revPBE gives Au₄In₃Sn [Pmm2] (remark: doubtful: it relaxed to a cell whose proportions differ from the given one's by over 8%) a density of states within about 0.4 eV of the Fermi energy of 0.341 states/eV per atom.
SevenNet-l3i5 (machine-learned potential) gives Bi4PO4Cl [C2/m] a mean atomic volume of 19.5 A^3/atom.
MACE-MPA-0 (machine-learned potential) predicts that Pb₃SeTe₂ [I4/mmm] has a mean atomic volume of 33.7 A^3/atom.
As measured, MnO2 (P42/mnm) has an ordered moment of 2.34 μB (for Mn). PBE predicts that manganese dioxide [P4₂nm] has a highest spin moment of any atom of 2.211 Bohr magnetons.
GLLB-SC gives a sheet of Cu₂Te₄BrCl a calculated bandgap energy of 2.17 eV.
PBE predicts that ScTa₃Re₂ [Imm2] has a ρ of 14.60 g/cc, a mean distance to the closest neighbouring atom of 2.799 Å, a lattice parameter a of 5.290 Å, a b-axis lattice constant of 5.506 Å, a unit-cell edge length c of 7.501 Å and a mean separation ⟨d⟩ between tantalum and its 6 closest neighbors of 2.835 Å.
SevenNet-0 (machine-learned potential) predicts that CoAgSi₄ [R3̄m] (remark: doubtful: it relaxed to a cell whose proportions differ from the given one's by over 8%) has a lowest Γ-point phonon frequency excluding acoustic modes (imaginary reported as negative) of 41.81 cm⁻¹.
PBEsol gives Sb substituting for Pt in VPtS4 [P-3m1] (1 in 4) a density of states within about 0.4 eV of the Fermi energy of 0.554 states/eV per atom, a spin polarization around the Fermi energy of 56.51 %, a cell spin magnetic moment of 4.913 Bohr magnetons and a highest spin moment of any atom of 1.203 Bohr magnetons.
PW91 predicts that a (001)-oriented surface of B1 niobium carbide (11.2 Å thick) has a density of states within about 0.2 eV of the Fermi energy of 0.368 states/eV per atom.
r2SCAN predicts that a (101̄0)-oriented surface of Ga₃AlIn₂N₆ [P31m] (4.9 Å thick) (remark: doubtful: it includes the strain energy of another functional's geometry) has a γ_surf of 1.79 J m-2.
PBEsol gives a (112̄0)-oriented surface of HfMoN₂ [P6̄m2] (7.4 Å thick) a density of states within about 0.2 eV of the Fermi energy of 0.669 states/eV per atom.
PBEsol predicts that a neutral Ni-on-Ta antisite in TaNiSi [F-43m] (24-atom cell, from the pure elements) has a defect formation enthalpy ΔH_f of -0.34 eV.